Computed values

Within r2SCAN, Li3SbO4 (space group P-43n) is found to have a volume of 11 Å³/atom. Experiment gives Li3SbO4 (P2/c) a volume of 9.49 Å³/atom (293 K, diffraction).
Within r2SCAN, melanothallite (Cu2OCl2) is found to have a density of states within about 0.2 eV of the Fermi level of 0.778 states/eV per atom.
Within HSE06, double perovskite Ba2YSbO6 (space group Fm-3m, No. 225) (applied [110]–[001] shear of +2.25%) is found to have a mean distance to the nearest neighbour of 2.201 Å, a shortest distance from Y to its first shell of neighbours of 2.219 Å and a longest distance from Y to its first shell of neighbours of 2.220 Å.
Within PBEsol, Y4HfGe3O14 (space group R-3m) is found to have a volume of 12 Å³/atom.